DFT (PBEsol) run on tetragonal AGS, +1.6% biaxial strain in the (100) plane finished: volume = 21 Å³ per atom; vs measured: unstrained AgGaS2 (I-42d): volume = 21.15 Å³/atom (diffraction)
r2SCAN+rVV10 run on Ca2VO4 (Pbam), spins ferromagnetic (remark: doubtful: it includes the strain energy of another functional's geometry) finished: ΔHf = -3.1 eV per atom
DFT (PBEsol) run on monoclinic Ni2Co3V (C2/m) (remark: doubtful) finished: ΔHf = -0.1 eV per atom
DFT (PBEsol) run on Zr3N (P6322) finished: ΔHf = -1.0 eV per atom
PET-OMat-S (machine-learned potential) run on TaAgCu (P4/nmm) finished: min. optical phonon freq. at Γ (imag. as negative) = 48.10 cm-1
PET-OMat-S+D3(BJ) (machine-learned potential) run on GaSb3S3Te3 (Pm), -1% uniaxial strain along [010] finished: volume = 26 Å³ per atom
r2SCAN+SOC run on hexagonal SnTa4C2As (P-6m2), +2.4% biaxial strain in the (0001) plane, other dimensions held finished: computed energy band gap = 0.0 eV
SevenNet-l3i5 (machine-learned potential) run on tetragonal SnV2BaO6 (P4/mmm) finished: volume = 12 Å³ per atom